DFT results

MnNb2O6 [P42/mnm] by SevenNet-l3i5 (machine-learned potential) → volume 12 Å³ per atom [lab value: MnNb2O6 (Pbcn): volume = 11.73 Å³/atom (diffraction)]
tetragonal Ni5PtCoFe [P4/mmm, tetragonal] by EAM (force field) → volume 11 Å³ per atom
orthorhombic Fe2OSe [Cmmm, orthorhombic], +2% biaxial strain in the (001) plane, other dimensions held by PET-OMat-S (machine-learned potential) → energy relative to the unstrained cell 11.24 meV/atom, mean in-plane stress, positive in tension 5.104 GPa
ordered W0.5Mo0.5S2, sheet by BLYP (remark: doubtful: it includes the strain energy of another functional's geometry) → energy of formation -0.8 eV per atom
rutile (TiO2), +2% uniaxial strain along [100] by HSEsol → calculated smallest direct gap 3.326 eV [lab value: unstrained TiO2 (rutile, P42/mnm): smallest direct gap = 3.2 eV]
monoclinic ordered MoS1.5Se0.5 [P2/m, monoclinic] by GFN1-xTB (tight binding) (remark: doubtful: it relaxed to a cell whose proportions differ from the given one's by over 8%) → energy relative to the Pmm2 order 4.536 meV/atom
tetragonal Al2GaYN4 [P-42m, tetragonal] by r2SCAN (remark: without LO-TO splitting) → top optical phonon 715 cm⁻¹
tetragonal ordered Mg0.5Cd0.25Zn0.25Se [P4/mmm, tetragonal] by PBEsol → energy of formation -0.8 eV per atom
tetragonal TaYO4 [P-4m2, tetragonal], at 4.5 GPa by revPBE → calculated band gap 2.5 eV [lab value: TaYO4 (phase not stated) at ambient pressure: optical gap = 5.1 eV (absorbance spectrum)]
TaNb3O8 [Cmmm], +1% uniaxial strain along [001], other dimensions held by r2SCAN → density of states within about 0.4 eV of the Fermi level 0.330 states/eV per atom, energy relative to the unstrained cell 1.176 meV/atom, uniaxial stress, positive in tension 3.278 GPa
trigonal ordered Ga0.75Al0.25N [P3m1, trigonal], +0.5% biaxial strain in the (10-10) plane by PBEsol → mean electron mass 0.20 electron masses
BeGeCTe [I212121], -2.4% uniaxial strain along [100], other dimensions held by r2SCAN → mean distance to the nearest neighbour 2.072 Å, shortest distance from Te to its first shell of neighbours 2.528 Å, longest distance from Te to its first shell of neighbours 2.580 Å
orthorhombic NbTiMo2N4 [Pmmm, orthorhombic], on the lattice of Hf2TiNbN4 by AM05 → density of states within about 0.2 eV of the Fermi level 0.670 states/eV per atom
monoclinic ordered InP0.2As0.8 [Cm, monoclinic], -1.5% biaxial strain in the (001) plane by GFN1-xTB (tight binding) → volume 27 Å³ per atom
orthorhombic ordered Na0.5Li0.5CuSe [Immm, orthorhombic], -2% biaxial strain in the (001) plane by PBEsol → volume 24 Å³ per atom
HfS3, sheet by r2SCAN → electron affinity 4.7 eV
Sn3SSeTe [C2], C2 order with 71% unlike pairs by PBE → energy of formation -0.3 eV per atom
In2Ga2P3As [Pmm2], +1% uniaxial strain along [100] by PBEsol → mean electron mass 0.05 electron masses
Hg3Pb2SiCl18, sheet by HSE06@PBE → calculated band gap 2.5 eV
CuAu-type BiLi by vdW-DF → bulk modulus 31 GPa
tetragonal AgTh2 [I4/mcm, tetragonal] by PBEsol (remark: without LO-TO splitting) → top optical phonon 163 cm⁻¹
W2Se3S, sheet, +2% biaxial strain in its plane by WC → calculated band gap 1.3 eV
tetragonal Fe2Sr2O5 [P4/mmm, tetragonal] by rVV10 (remark: doubtful: it includes the strain energy of another functional's geometry) → energy of formation -2.3 eV per atom [lab value: Fe2Sr2O5 (Ima2): formation enthalpy = -509.6 kcal/mol (298 K)]
trigonal WNbS3Se [P3m1, trigonal], +3% biaxial strain in the (0001) plane by rev-vdW-DF2 → volume 20 Å³ per atom
AlVAs2I2 [Amm2] by LDA (remark: doubtful: it includes the strain energy of another functional's geometry) → energy of formation -0.2 eV per atom
tetragonal AlPO4 [I-4, tetragonal], -1.2% uniaxial strain along [110] by PBEsol (remark: without LO-TO splitting) → top optical phonon 1091 cm⁻¹
trigonal ZnCdMgO3 [P-3m1, trigonal], +1% biaxial strain in the (11-20) plane by HSE06 → calculated band gap 2.5 eV
3C-SiC [F-43m], +2.25% biaxial strain in the (110) plane by PBE+D3(BJ) → energy relative to the unstrained cell 17.86 meV/atom, mean in-plane stress, positive in tension 11.95 GPa
double perovskite NbYBa2O6, +2% biaxial strain in the (111) plane, other dimensions held by PBEsol → static permittivity 148 [lab value: unstrained NbYBa2O6 (Fm-3m): static permittivity = 33 (at 1 MHz)]
Co4NbZrSi4 [C2/m] by MACE-MPA-0 (machine-learned potential) → energy of formation -0.7 eV per atom
2H-WSSe, +2% biaxial strain in the (0001) plane by PET-OMat-S+D3(BJ) (machine-learned potential) (remark: without LO-TO splitting) → top optical phonon 414 cm⁻¹ [lab value: WSSe (Janus 2H-type monolayer, P3m1): highest zone-centre phonon = 423 cm⁻¹ (monolayer, 10 K, Raman)]
InGa2Al2Sb5 [Imm2] by LDA (remark: doubtful: it includes the strain energy of another functional's geometry) → energy of formation -0.1 eV per atom